Computed values

Within HSEsol, InGaAsBi in P3m1 is found to have a theoretical band gap of 0.00 eV.
Measurements on unstrained BAs (F-43m) find a volume of 13.63 Å³/atom (diffraction). BAs in P63/mmc (+3% biaxial strain in the (0001) plane) was studied in DFT-LDA, where its volume equals 18.5 Å³ per atom.
Within HSE06@PBE, ordered SnS0.75Se1.25 in Cm ((010) plane strained biaxially by -1.5%) is found to have a theoretical band gap of 1.13 eV.
Ag3GdP3 in Cmcm was studied in PBE+U, where its volume equals 21.2 Å³ per atom.